Computed values

B20 chromium monosilicide; r2SCAN+rVV10; volume: 12.2 Å³ per atom [experiment: volume = 12.33 Å³/atom (diffraction)]
Ni2SiO4 (space group Fd-3m); r2SCAN+D4; bulk modulus: 237 GPa [experiment: bulk modulus = 214 GPa (spinel, powder, static compression XRD)]